Ti2ZrMoGe4 (C2/m) by LDA (VWN) => density of states within about 0.2 eV of the Fermi level 0.552 states/eV per atom
TaTi2C3 (Immm), under +2.25% shear between [001] and [100] by DFT-PBE => density of states within about 0.2 eV of the Fermi level 0.273 states/eV per atom, energy relative to the unstrained cell 3.760 meV/atom, shear stress 5.107 GPa
Pb (Fm-3m) by DFT-r2SCAN (remark: doubtful) => density of states within about 0.2 eV of the Fermi level 0.486 states/eV per atom
AgMgAuSn (F-43m) by DFT-PBE => density of states within about 0.2 eV of the Fermi level 0.310 states/eV per atom, mean Fermi velocity 8.817 10⁵ m/s
L12 TaCo3 by DFT-PBE => density of states within about 0.2 eV of the Fermi level 0.894 states/eV per atom, mean Fermi velocity 2.661 10⁵ m/s
ordered PdIn0.5Al1.5 (Fmm2), (100) plane strained biaxially by -1% by DFT-PBEsol => density of states within about 0.2 eV of the Fermi level 0.402 states/eV per atom, mean in-plane stress, positive in tension -1.389 GPa
La3Ni2B2N3 (I4/mmm), (001) plane strained biaxially by +1.2% by rSCAN => density of states within about 0.2 eV of the Fermi level 0.332 states/eV per atom
tungsten phosphide (P-6m2) by DFT-PBEsol => density of states within about 0.2 eV of the Fermi level 0.377 states/eV per atom, mean Fermi velocity 6.889 10⁵ m/s, shear modulus (Hill average) 152.8 GPa, Young's modulus (Hill average) 383.2 GPa, elastic constant C11 394.8 GPa, elastic constant C12 145.1 GPa
K5NBr2 (P4/mmm) by DFT-PBEsol (remark: doubtful) => density of states within about 0.2 eV of the Fermi level 0.191 states/eV per atom
hcp tin by WC => density of states within about 0.2 eV of the Fermi level 0.523 states/eV per atom
ZrNbSi2 (Pmmm), in the ZrHfSi2 lattice by optB88-vdW => density of states within about 0.2 eV of the Fermi level 0.591 states/eV per atom, mean Fermi velocity 4.886 10⁵ m/s
AgAuB2C2 (P-3m1), (0001) plane strained biaxially by -1% by r²SCAN+rVV10 => density of states within about 0.2 eV of the Fermi level 0.219 states/eV per atom
NiAs-type aluminum arsenide (P63/mmc) by DFT-PBEsol => density of states within about 0.2 eV of the Fermi level 0.206 states/eV per atom, mean Fermi velocity 6.506 10⁵ m/s, energy relative to the zinc blende structure 169.6 meV/atom
LaIrSi3 (I4mm) by DFT-PBEsol => density of states within about 0.2 eV of the Fermi level 0.323 states/eV per atom, Drude plasma energy (mean over directions) 3.954 eV, Drude plasma energy (in the basal plane) 4.002 eV, Drude plasma energy (along c) 3.858 eV, resistivity times mean free path, ρλ (mean over directions) 18.94 10⁻¹⁶ Ω m², resistivity times mean free path, ρλ (in the basal plane) 18.86 10⁻¹⁶ Ω m²
GeC3Si6 (Cm), +2% biaxial strain in the (001) plane, other dimensions held by DFT-PBE => density of states within about 0.2 eV of the Fermi level 0.105 states/eV per atom
ordered RuGe0.2Si0.8 (R-3m), under +2.4% shear between [1-100] and [11-20] by DFT-PBE => density of states within about 0.2 eV of the Fermi level 0.147 states/eV per atom
VSeTe (P-6m2) by DFT (LDA) => density of states within about 0.2 eV of the Fermi level 0.968 states/eV per atom, spin polarisation near the Fermi level -16.78 %, largest spin moment on one atom 0.518 μB
NbMoSe4, two-dimensional (2D) nanosheet by DFT-r2SCAN => density of states within about 0.2 eV of the Fermi level 0.515 states/eV per atom
EuTiO3 (Pm-3m), +1.2% biaxial strain in the (110) plane by DFT-PBEsol (remark: doubtful) => density of states within about 0.2 eV of the Fermi level 0.762 states/eV per atom, spin polarisation near the Fermi level 74.00 %
CuRhAl (Pmmm) by DFT (LDA) => density of states within about 0.2 eV of the Fermi level 0.378 states/eV per atom, mean Fermi velocity 7.120 10⁵ m/s
B2 RuGa by DFT-PBE => density of states within about 0.2 eV of the Fermi level 0.908 states/eV per atom, mean Fermi velocity 4.769 10⁵ m/s
Ag3Ni3In2Sb2 (Pmm2) by DFT-PBE => density of states within about 0.2 eV of the Fermi level 0.394 states/eV per atom
B2 NbRu (Pm-3m) by DFT-PBE => density of states within about 0.2 eV of the Fermi level 1.615 states/eV per atom, mean Fermi velocity 3.149 10⁵ m/s
Fe3NiC4 (Cm), in the Fe3NiB4 lattice by DFT-PBE => density of states within about 0.2 eV of the Fermi level 0.483 states/eV per atom
TaNbP2 (Pmm2) by DFT-PBEsol => density of states within about 0.2 eV of the Fermi level 0.182 states/eV per atom, mean Fermi velocity 3.439 10⁵ m/s
Bi2RuFeO6 (R3) by DFT-r2SCAN => density of states within about 0.2 eV of the Fermi level 0.595 states/eV per atom, spin polarisation near the Fermi level 2.85 %, largest spin moment on one atom 3.925 μB
ordered Al0.5In0.5ZrN2 (Cmmm) by WC => density of states within about 0.2 eV of the Fermi level 0.263 states/eV per atom
FeCoB2 (Pmn21), (001) plane strained biaxially by +0.75% by DFT-PBE => density of states within about 0.2 eV of the Fermi level 0.600 states/eV per atom, spin polarisation near the Fermi level -66.26 %, largest spin moment on one atom 1.276 μB, energy relative to the unstrained cell 1.272 meV/atom, mean in-plane stress, positive in tension 3.579 GPa
HgSiN2 (P3m1), pressurized to 10 GPa by r²SCAN+D3(BJ) (remark: doubtful) => density of states within about 0.2 eV of the Fermi level 0.059 states/eV per atom
stannite copper manganese tin sulfide by DFT-PBE => density of states within about 0.2 eV of the Fermi level 0.116 states/eV per atom, spin polarisation near the Fermi level 18.27 %, largest spin moment on one atom 4.114 μB [measured: ordered moment 4.28 μB (single crystal, for Mn, 2 K, single-crystal neutron diffraction)]
CsCl-type TiFe, (001) plane strained biaxially by +3.6% by AM05 (remark: doubtful) => density of states within about 0.2 eV of the Fermi level 0.372 states/eV per atom
Pd4Se (P-421c), (001) plane strained biaxially by -1% by DFT-r2SCAN => density of states within about 0.2 eV of the Fermi level 0.457 states/eV per atom, energy relative to the unstrained cell 1.394 meV/atom, mean in-plane stress, positive in tension -1.324 GPa